First-principles data

Task: estimate the HSE06 result for orthorhombic Pt24Ca7LiO48 (#65).
Answer: calculated band gap 0.00 eV

Q: What does G0W0 with spin-orbit coupling give for tetragonal TaNaN2 (#122)?
A: The calculated band gap is 3.99 eV.

Task: estimate the r²SCANh result for trigonal Zn8Ge8WTe7O48 (#149).
Answer: calculated band gap 3.96 eV

Q: What does HSE06 give for rhombohedral In2MgN2 (#166)?
A: The calculated band gap is 1.08 eV.

Task: estimate the HSE06 result for orthorhombic SnSr2 (#62).
Answer: calculated band gap 0.53 eV

Q: What does r²SCAN0 give for orthorhombic LuSr11Ba24O36 (#47) (nonmagnetic calculation)?
A: The calculated band gap is 0.00 eV.

Task: estimate the DD-r²SCANH result for monoclinic V2CaO6 (#12).
Answer: calculated band gap 5.70 eV

Task: estimate the DD-r²SCANH with spin-orbit coupling result for Ca7PbTi16O40 (Fmm2).
Answer: calculated band gap 5.04 eV

Task: estimate the evGW0 result for baddeleyite-type NbON (#14).
Answer: calculated band gap 2.54 eV
Measurements on NbON (P21/c) find an optical gap of 2.1 eV (at an unstated temperature, on a film).

Q: What does HSE06 give for orthorhombic V7In24PO56 (#42)?
A: The calculated band gap is 2.80 eV.

Task: estimate the HSE06 result for Sc4In2O9 (P-3c1).
Answer: calculated band gap 5.47 eV

Task: estimate the G0W0 with spin-orbit coupling result for rhombohedral HgMgO2 (#166).
Answer: calculated band gap 3.45 eV

Task: estimate the G0W0 with spin-orbit coupling result for orthorhombic Mg2BaO3 (#71).
Answer: calculated band gap 5.64 eV

Q: What does r²SCAN+rVV10 give for hexagonal In3Ir2Sc3 (#189)?
A: The calculated band gap is 0.00 eV.

Task: estimate the HSE06 result for orthorhombic SnHgS3 (#20).
Answer: calculated band gap 2.06 eV

Q: What does r2SCAN give for cubic RuSi15C16 (#217)?
A: The calculated band gap is 0.82 eV.

Task: estimate the r²SCAN+rVV10 result for NbSe (P-6m2).
Answer: calculated band gap 0.00 eV

Q: What does HSE06 give for monoclinic Cd2P2Se6 (#12)?
A: The calculated band gap is 2.06 eV.
In experiments on Cd2P2Se6 (R-3), the band gap is 2.29 eV.

Q: What does r2SCAN give for Ti5Re4Zn (P4/mmm)?
A: The calculated band gap is 0.00 eV.

Q: What does HSE06 give for Li2FeI4 (Pnma)?
A: The calculated band gap is 3.06 eV.

Task: estimate the HSE06 result for NbCoSn (F-43m).
Answer: calculated band gap 1.45 eV

Q: What does HSE06 give for Gd10S19 (P42/n)?
A: The calculated band gap is 1.24 eV.

Task: estimate the HSE06 result for tetragonal PdFeSr2O6 (#87).
Answer: calculated band gap 0.00 eV

Task: estimate the HSE06 result for orthorhombic CdLi2SiO4 (#62).
Answer: calculated band gap 4.61 eV

Task: estimate the r²SCAN+rVV10 result for P4S4 (P21/c).
Answer: calculated band gap 2.06 eV

Q: What does HSE06 give for monoclinic Al2Te3 (#9)?
A: The calculated band gap is 2.16 eV.
Experiment gives Al2Te3 (phase not stated) a band gap of 2.5 eV.

Q: What does r2SCAN give for B2 AgSc (nonmagnetic calculation)?
A: The calculated band gap is 0.00 eV.

Q: What does DD-r²SCANH with spin-orbit coupling give for MgHgCd2Te4 (I-42m)?
A: The calculated band gap is 1.61 eV.

Task: estimate the HSE06 result for BaSi2O5 (Cmce).
Answer: calculated band gap 5.96 eV

Task: estimate the HSE06 result for rhombohedral Sc3BiO6 (#148).
Answer: calculated band gap 3.70 eV

Task: estimate the HSE06 result for tetragonal InCs4I5 (#79).
Answer: calculated band gap 3.67 eV

Task: estimate the HSE06 result for hexagonal ThCl2 (#194).
Answer: calculated band gap 0.77 eV